- Ga2AlAs3 (I-4m2), at 1.5 GPa: DFT-r2SCAN cell parameter a 3.989 Å, unit-cell parameter c 16.86 Å, D_calc 4.842 g/cm3, mean nearest-neighbour (NN) spacing 2.438 Å, minimum first-shell distance around Ga 2.439 Å, largest Ga–ligand distance in the first coordination shell 2.443 Å
- monoclinic cesium dititanate (Cs2Ti2O5) (C2/m, no. 12): DFT-r2SCAN formation energy per atom -2.91 eV per atom
- trigonal tin mercury lead sulfide Sn3Hg2PbS6 (P-31m, no. 162): DFT-HSE06 density of states within about 0.4 eV of the Fermi energy 0.246 states/eV per atom, largest normal-mode wavenumber at the simulation cell's Brillouin-zone center 304.1 cm^-1
- monoclinic hafnium trisulfide (HfS3) (P21/m, no. 11), sheared by +5.4% between the [100] and [010] axes: HSE06+D3 calculated Eg^dir 1.736 eV, strain-induced change in total energy 6.944 meV per atom, stress in shear 2.008 GPa; vs experiment: HfS3 (monoclinic ZrSe3-type, P21/m): smallest direct gap = 2.3 eV (nanostructure, UV-vis-NIR absorption)
- Sn3S5Se (P3m1): r2SCAN+D3(BJ) min. optical phonon freq. at Γ (imag. as negative) -104.8 cm^-1
- 6H-silicon carbide (P63mc, no. 186), P = 2.5 GPa: GLLB-SC calculated Eg^dir 4.446 eV; vs experiment: SiC (cubic, F-43m) at ambient pressure: smallest direct gap = 6.0 eV (300 K)
- NaAgPo (P4/nmm): DFT-PBEsol volume per atom 26.5 A^3/atom
- tetragonal Hf-Ta-Zn compound HfTaZn2 (P4/mmm, no. 123): DFT-HSE06 density of states within about 0.2 eV of the Fermi energy 0.458 states/eV per atom, mean Fermi velocity ⟨vF⟩ 5.535 10⁵ m/s
- tetragonal beryllium zinc telluride BeZnTe2 (P-4m2, no. 115), -1.6% [110] uniaxial strain: PET-OMat-S (machine-learned potential) strain-induced change in total energy 1.019 meV per atom, applied uniaxial stress (σ > 0 for tension) -0.796 GPa
- TiAg2 (P6/mmm): DFT-HSE06 volume per atom 17.1 A^3/atom
- Heusler HfPd2Sn (Fm-3m), -1.6% biaxial strain in the (001) plane: DFT-r2SCAN D_calc 11.98 g/cm3, mean nearest-neighbour (NN) spacing 2.844 Å, minimum first-shell distance around Hf 2.844 Å, largest Hf–ligand distance in the first coordination shell 2.844 Å, strain perpendicular to the (001) plane 3.457 %
- rhombohedral scandium vanadium oxide ScVO3 (R3c, no. 161): BLYP (remark: doubtful: it includes the strain energy of another functional's geometry) mixing energy relative to V2O3 and Sc2O3 in the R-3c structure 17.41 meV per atom
- hexagonal calcium silver phosphide CaAgP (P63/mmc, no. 194): DFT-HSE06 (remark: without LO-TO splitting) top zone-centre optical mode 264 cm^-1
- C15 NbCo2 (Fd-3m), +1% uniaxial strain along [111]: DFT-r2SCAN min. optical phonon freq. at Γ (imag. as negative) -79.53 cm^-1
- hexagonal Al4SiC4, +2.25% [11-20] uniaxial strain: PET-OMat-S (machine-learned potential) volume per atom 11.5 A^3/atom; vs experiment: unstrained Al4SiC4 (P63mc): volume = 11.20 Å³/atom (298 K, diffraction)
- monoclinic YLuF2Cl4 (C2, no. 5): DFT-PBEsol relative permittivity εr (electronic contribution, averaged over directions) 3.609, polarization-averaged long-wavelength refractive index 1.900
- orthorhombic NaHO (Cmc21, no. 36): DFT-PBEsol total (electronic + ionic) dielectric constant 7.5
- TiAs2O6Cl2 (P-3): SCAN+rVV10 electron effective mass 2.38 m_e
- tetragonal titanium niobium molybdenum silicide Ti3NbMoSi3 (P4mm, no. 99): DFT-r2SCAN volume per atom 15.3 A^3/atom
- tetragonal niobium arsenide (NbAs) (P4/nmm, no. 129): DFT-HSE06 min. optical phonon freq. at Γ (imag. as negative) 115.7 cm^-1
- monoclinic InAl7N5AsP2 (Pm, no. 6), +2% [010] uniaxial strain: PET-OMAD-S (machine-learned potential) min. optical phonon freq. at Γ (imag. as negative) 61.97 cm^-1
- monoclinic InSbV2O8 (P2, no. 3): DFT-PBEsol elastic Debye temperature θD 235.2 K
- Pt2NiGa (P4/mmm): HSE12s (remark: doubtful) volume per atom 14.2 A^3/atom
- NiCu (Pmmn): HISS (remark: doubtful) volume per atom 12.1 A^3/atom